MgCN$_2$ (R-3m, rhombohedral) | r2SCAN0 | calculated band gap: 6.11 eV
Mg$_2$La$_3$Sn (Cmmm, orthorhombic) | r2SCAN | calculated band gap: 0.00 eV
Mg$_2$Cd$_4$S$_3$Se$_3$ (P3m1, trigonal), pressure: 1.5 GPa | r2SCAN | calculated band gap: 1.63 eV
Ba2LuWO6 (C2/m) | HISS | calculated band gap: 0.00 eV
SrCaSb (I4/mmm), at 8 GPa | vdW-DF-C09 | calculated band gap: 0.00 eV
BN (P-6m2), -4.5% uniaxial strain along [1-100] | r2SCANh | calculated band gap: 5.59 eV [experiment: unstrained BN (P-6m2): optical gap = 6.04 eV (deep-UV cryogenic micro-photoluminescence of the exciton)]
LuNi$_2$Si$_2$ (I4/mmm, tetragonal), +2% [100] uniaxial strain, lateral dimensions fixed | HSE06 | calculated band gap: 0.00 eV
MoN$_2$ (P6$_3$/mmc, hexagonal), pressure: 7.5 GPa | DD-RSH-CAM | calculated band gap: 1.48 eV
LuIr$_2$Al$_3$ (P6/mmm, hexagonal) | LDA (VWN) | calculated band gap: 0.00 eV
Pb$_2$ZnSSe$_2$ (P3m1, trigonal) | HSE06 | calculated band gap: 1.15 eV
Ti$_4$CN$_3$ (Pmmm, orthorhombic), with the lattice vectors of Zr$_4$CN$_3$ | r2SCAN+SOC | calculated band gap: 0.00 eV
Ga$_2$NSb (Pmc2$_1$, orthorhombic), pressure: 2 GPa | HSEsol+SOC | calculated band gap: 0.00 eV
Mn2CoSn (F-43m), +2% biaxial strain in the (111) plane | HSE06 | calculated band gap: 0.00 eV
LiGaSe$_2$ (P-4m2, tetragonal) | HSE06 | calculated band gap: 2.36 eV [experiment: LiGaSe2 (Pna21): band gap = 3.65 eV (single crystal, 298 K)]
mitrofanovite Pt3Te4 (R-3m) | HSE06 | calculated band gap: 0.00 eV [experiment: band gap = 0 eV (trigonal layered mitrofanovite, metallic, no gap)]
ordered PbGe$_{0.4}$Si$_{0.6}$ (Imm2, orthorhombic), with the lattice vectors of Sn$_5$Ge$_2$Si$_3$ | r2SCAN | calculated band gap: 0.00 eV
HfGeSi$_2$O$_8$ (Immm, orthorhombic) | HSE06 | calculated band gap: 4.48 eV
MgO (Fm-3m), +1% uniaxial strain along [111] | HSE06 | calculated band gap: 6.46 eV [experiment: unstrained MgO (Fm-3m): band gap = 7.8 eV (direct)]
Mo$_2$P$_3$ (P-6m2, hexagonal), (0001) in-plane biaxial strain of +0.75% | HSE06 | calculated band gap: 0.00 eV
YTi$_3$ (P6$_3$/mmc, hexagonal) | HSE06 | calculated band gap: 0.00 eV
Mo$_2$IrRh (Cmmm, orthorhombic) | HISS | calculated band gap: 0.00 eV
AlB$_2$N$_3$ (Imm2, orthorhombic), pressure: 20 GPa | DD-r2SCANH | calculated band gap: 5.19 eV
NbGeAs (P4/nmm, tetragonal) | r2SCAN | calculated band gap: 0.00 eV
TeS$_2$ (C2, monoclinic), (100) in-plane biaxial strain of +1.2% | GW (G0W0@r2SCAN) | calculated band gap: 1.83 eV